Within MACE-MPA-0+D3(BJ) (machine-learned potential), C6H16Cu2N2O12 (P-1, no. 2) (under 1 GPa) (remark: without LO-TO splitting) is found to have a highest zone-center phonon of 3365 cm-1.

Within DFT (PBEsol), FeAuSb4 (P2/m) (+1.5% biaxial strain in the (001) plane) is found to have a volume of 22.9 Å³/atom.

zirconium molybdate (P-3m1, no. 164) (under uniaxial strain of -1% in the [1-100] direction) was studied in HSE06+D3, where its theoretical band gap equals 4.72 eV.

Within DFT (PBEsol), ilmenite cadmium metastannate (under uniaxial strain of -2% in the [11-20] direction) is found to have a volume of 12.9 Å³/atom.

Pb2SnNb3O9 (Cmmm, no. 65) was studied in DFT (PBEsol), where its reflectance at 589 nm equals 24.73 %, its refractive index at 589 nm equals 0.560, its extinction coefficient at 589 nm equals 0.737, its refractive index at 193 nm equals 1.680 and its extinction coefficient at 193 nm equals 2.062.

Within HSEsol+SOC, ThBi (Imma, no. 74) is found to have a density of states within about 0.4 eV of the Fermi level of 0.792 states/eV per atom.

C4H6O2 (P21/c) (at 6 GPa) was studied in GW (G0W0@PBE), where its theoretical band gap equals 7.91 eV.

Rh5PtNi4 (P3m1) (-3.6% uniaxial strain along [0001], other dimensions held) was studied in DFT (PBEsol) (remark: doubtful), where its magnetic moment equals 0.05 μB/atom.

Within AM05, PdNiF6 (R-3) (spins 90° spiral) is found to have a largest spin moment on one atom of 1.495 μB and an energy relative to the parallel start of 13.14 meV per Ni atom.

Ti4RhCu (Cmmm, no. 65) was studied in PET-MAD-S 1.6 (machine-learned potential), where its lowest optical phonon at the zone centre (negative if imaginary) equals 85.11 cm⁻¹.

ScPd6Ge2 (P-62m, no. 189) (constrained to the ScPd6Sn2 lattice) was studied in r2SCAN+rVV10, where its density of states within about 0.2 eV of the Fermi level equals 0.318 states/eV per atom.

Nb2MoWSe10 (P-4m2, no. 115) was studied in mBEEF (remark: doubtful: it includes the strain energy of another functional's geometry), where its formation energy equals -0.15 eV/atom.

UCo2Ge2 (I4/mmm) was studied in SevenNet-l3i5 (machine-learned potential), where its volume equals 15.8 Å³/atom. In experiments on UCo2Ge2 (I4/mmm), the volume is 15.81 Å³/atom (diffraction).

Within PET-OMat-S (machine-learned potential), Ag2B2SSe3 (C2, no. 5) (ordered C2 structure with 33% unlike-atom pairs) is found to have a shear modulus (Hill average) of 14.82 GPa, a Young's modulus (Hill average) of 41.75 GPa, a highest zone-centre vibration of the computed cell of 628.3 cm⁻¹, an energy relative to the C2 order with 50% unlike pairs of 4.638 meV/atom, a Poisson's ratio (Hill average) of 0.408 and a longitudinal speed of sound in a polycrystal of 4.117 km/s.

ScAu4Sn (F-43m, no. 216) was studied in SevenNet-0 (machine-learned potential), where its volume equals 20.4 Å³/atom.

Within PET-MAD-S 1.6 (machine-learned potential), NaLiRaSnTe4 (I-4, no. 82) is found to have a volume of 36.9 Å³/atom.

Within DFT-LDA, MgSnTe2 (P4/nmm, no. 129) is found to have a theoretical band gap of 0.00 eV.

InGa3AsPSb2 (I212121, no. 24) was studied in MACE-MPA-0 (machine-learned potential), where its formation energy equals -0.22 eV/atom.

Within rVV10, C28H20N2O4 (C2/c, no. 15) is found to have a volume of 9.3 Å³/atom. When it is measured, the volume is 9.51 Å³/atom (123 K, diffraction).

LuScNb2Si2 (Ima2, no. 46) was studied in DFT (PBEsol), where its bulk modulus equals 122 GPa.

Be2Zn2STe3 (Pmm2, no. 25) (under 2 GPa) was studied in DFT (PBEsol), where its theoretical smallest direct gap equals 1.435 eV.

Cs6OSe2 (P-3m1) was studied in HSE06 hybrid DFT, where its lattice constant a equals 8.083 Å, its lattice constant c equals 6.248 Å, its density equals 4.563 g/cm³, its mean distance to the nearest neighbour equals 3.033 Å, its shortest distance from Cs to its first shell of neighbours equals 2.845 Å and its longest distance from Cs to its first shell of neighbours equals 2.845 Å.

Mg2Cu3Ge (P63/mmc, no. 194) was studied in OFR2, where its density of states within about 0.4 eV of the Fermi level equals 0.229 states/eV per atom.

UPt2In (I4/mmm, no. 139) (+3% (001) biaxial strain) was studied in LDA (VWN), where its magnetic moment equals 0.00 μB/atom.

Within PET-OMat-S (machine-learned potential), Nb2CrN3 (I4/mmm, no. 139) is found to have a formation energy of -0.77 eV/atom.

Within r2SCAN meta-GGA, Ba2BiVN4 (P4mm, no. 99) is found to have a lattice constant a of 4.063 Å, a lattice constant c of 8.743 Å, a density of 6.795 g/cm³, a mean distance to the nearest neighbour of 2.225 Å, a shortest distance from Bi to its first shell of neighbours of 2.280 Å and a longest distance from Bi to its first shell of neighbours of 2.408 Å.

Bi3SbO2S4 (Cm) (at 1.5 GPa) was studied in sX-LDA, where its theoretical band gap equals 1.57 eV.

Within DFT (PBEsol), Rb2LiCrI6 (P-3m1, no. 164) is found to have a theoretical band gap of 1.04 eV.

Within HSEsol, ordered Mg0.5Zn0.5S (P3m1, no. 156) is found to have a theoretical smallest direct gap of 3.592 eV and a hole mass (harmonic mean over directions) of 0.518 m_e.

Nb3W2 (C2/m, no. 12) was studied in PET-OMat-S (machine-learned potential), where its volume equals 17.3 Å³/atom.

RbNaCdTe2 (P2/m) was studied in DD-RSH-CAM, where its theoretical band gap equals 2.65 eV.

AgCdAlTe3 (Cm) (+1.6% biaxial strain in the (001) plane) was studied in DFT-LDA, where its theoretical smallest direct gap equals 0.340 eV.